crystal & space group & method & calculated band gap [eV] & experiment \\
\hline
thiogallate-type cadmium aluminum selenide & - & an optimally tuned hybrid with spin-orbit coupling & 3.63 & band gap = 3.08 eV (13 K, optical energy gap) \\
MnRhCuSb & F-43m & DFT-r2SCAN & 0.00 & - \\
triclinic Lu$_3$TaO$_4$N$_2$ & No. 1 & DFT-HSE06 & 4.32 & - \\
tetragonal PdBa2I4 & P4/mmm, #123 & DFT-HSE06 & 0.00 & - \\
rhombohedral ordered Hg$_{0.25}$Cd$_{0.75}$ & No. 166 & DFT-r2SCAN & 0.00 & - \\
triclinic Li$_3$NiSbO$_5$ & No. 2 & r2SCAN+U & 3.41 & - \\
cubic caesium potassium antimonide & No. 225 & HSEsol & 1.71 & band gap = 1.0 eV (cubic, p-type photocathode) \\
cubic MoMn & No. 221 & DFT-r2SCAN & 0.00 & - \\
Tl3SbSe3 & R3m & DFT-HSE06 & 1.48 & - \\
monoclinic AgAuBr$_4$ & No. 15 & DFT-HSE06 & 1.47 & - \\
tetragonal NaMnAs & No. 129 & DFT-HSE06 & 1.69 & - \\
tetragonal NaAg$_2$BaTe$_4$ & No. 107 & r2SCAN+rVV10 & 0.00 & - \\